Simulation summary

copper niobium oxide CuNbO3 in R-3c, (11-20) facet, slab thickness = 5.1 Å by PBEsol → E_vac − E_VBM 5.8 eV
ZrSi2N4 in P21/m by PBEsol → ρ 3.899 g/cc, mean nearest-neighbor separation 1.783 Å, cell parameter a 7.913 Å, b-axis lattice constant 3.052 Å, lattice constant c 7.929 Å, ∠(a, c) of the conventional cell 115.2 °
Ru3Ga4 in C2/m, Ag substituting for Ru (8-fold site), under -0.5% of biaxial strain in the (100) plane, 6.67% Ag by r2SCAN → electronic density of states near the Fermi level (within about 0.4 eV) 0.643 states/eV per atom
Ru-Co-Ni compound RuCoNi in P3m1, (11-20) facet, slab thickness = 6.5 Å by PBE → magnetic moment 0.9 Bohr magnetons per atom
BaRu2P2 in I4/mmm, neutral B interstitial, 25-atom cell by PBE → electronic density of states near the Fermi level (within about 0.4 eV) 0.358 states/eV per atom
vanadium diboride in Cmmm by PBE → V/N 8 A^3/atom [measured: VB2 (P6/mmm): volume = 7.93 Å³/atom (295 K, diffraction)]
InScAl2O6 in P21/c, (010) surface, 7.7 Å film by PBE → mean nearest-neighbor separation 1.824 Å, film thickness (nucleus to nucleus) 6.657 Å, minimum atomic pair distance r_min 1.739 Å
Sc3Ta3AlGaN2 in Amm2 by RPBE (remark: doubtful: it includes the strain energy of another functional's geometry) → formation energy -0.8 eV atom⁻¹
α-tin(II) oxide, free-standing 2D crystal, number of layers: 3 by PBE+D3(BJ) → computed bandgap energy 0.4 eV [measured: SnO (P4/nmm): optical gap = 4.2 eV (nanostructure, 1 layer, electron energy-loss onset)]
2H-gold, (0001) facet, slab thickness = 7.2 Å by PBEsol (remark: doubtful: the k-mesh, or the interpolation on it, may be too coarse) → γ_surf 0.9 J/m2 [measured: Au (Fm-3m): mean surface energy = 1.41 J/m² (at melting point, in vacuum, zero creep)]
rhombohedral Al4C3 in R-3m, N substituting for C (5-fold site), 1 in 12 by PBE0 (remark: doubtful) → total magnetic moment per cell 0.000 Bohr magnetons, largest local spin magnetic moment μ_spin 0.000 Bohr magnetons
Cd2AsCl in R3m, (11-20) facet, slab thickness = 4.4 Å by PBE+D3(BJ) (remark: doubtful: it includes the strain energy of another functional's geometry) → γ_surf 0.2 J/m2
ordered Al0.5Ga0.5P0.25As0.75 in Pm, neutral vacant Al site (next to 4 As), pure-element reservoirs, 32-atom supercell by r2SCAN (remark: doubtful: it includes the strain energy of another functional's geometry) → E_form 4.5 eV
ordered Ga0.8Al0.2P0.2As0.8 in Cm, neutral vacant Ga site (site 1 of 4), 30-atom supercell by PBEsol → avg. 1NN radial relaxation around the defect (+ outward, − inward) -0.296 Å, maximum host-atom displacement 0.318 Å
PdNi3Ge2Si2 in Pm by LDA → electronic density of states near the Fermi level (within about 0.4 eV) 0.316 states/eV per atom
TaMo3S8 in P-6m2 by rev-vdW-DF2 → electronic density of states near the Fermi level (within about 0.4 eV) 0.171 states/eV per atom
BiSbSeTe2 in R3m, free-standing 2D crystal, number of layers: 2 by PBE+D3(BJ) → conduction-band effective mass 0.10 m0
elemental silicon-I, (001) facet, 21.7-Å-thick slab passivated with hydrogen by PBE (remark: doubtful: it includes the strain energy of another functional's geometry) → surface formation energy with respect to the bulk and H2 molecules 0.419 J/m2
InGa2SbAs2 in P3m1, (11-20) facet, slab thickness = 8.6 Å by r2SCAN → CBM depth below vacuum 3.9 eV
cesium tetrabromopalladate in P4/mmm by SCAN (remark: doubtful) → computed largest eigenvalue gap in the neighborhood of the Fermi level 1.798 eV
ordered RbCd4As0.5P2.5 in P2/m by SevenNet-l3i5 (machine-learned potential) → formation energy -0.2 eV atom⁻¹
Cd3F2Br4 in I4/mmm, (100) surface, 15.8 Å film by LDA → γ_surf 0.2 J/m2
AlGaSb2 in Pmn21 by PBEsol+D3(BJ) → computed bandgap energy 0.4 eV
Si3C in P3m1, neutral vacant Si site (site 8 of 9), 36-atom supercell by r2SCAN → electronic density of states near the Fermi level (within about 0.4 eV) 0.147 states/eV per atom
Ru-Pt-Ni compound Ru2PtNi in C2/m, (010) facet, slab thickness = 4.0 Å by PBE → computed bandgap energy 0.0 eV
layered hexagonal scandium(III) nitride, (11-20) facet, slab thickness = 9.2 Å by PBEsol → γ_surf 1.6 J/m2
Mn-Zn compound MnZn in Pm-3m by LDA → magnetic moment 1.4 Bohr magnetons per atom
SnSb2S2Te2 in R3m, P substituting for Te (3-fold site), on 1 of 8 sublattice sites by optB88-vdW (remark: doubtful: it includes the strain energy of another functional's geometry) → ΔE_sub 0.5 eV
TaWN2 in Pmc21, C substituting for N (next to 4 Ta and 2 W), 25% C by PBE → cell parameter a 2.870 Å, b-axis lattice constant 5.872 Å, lattice constant c 5.086 Å, mean dopant–neighbour distance over the 6 closest atoms 2.221 Å, relative change in mean atomic volume 0.636 %
indium copper oxide In3Cu5O4 in P2, (100) facet, slab thickness = 9.0 Å by PW91 → computed bandgap energy 0.0 eV
rutile-type silicon(IV) oxide by PBE → V/N 8 A^3/atom [measured: volume = 7.75 Å³/atom (diffraction)]
Mg-Au compound Mg3Au in P6_3/mmc, (0001) facet, slab thickness = 12.8 Å by PBE → work function Φ 3.3 eV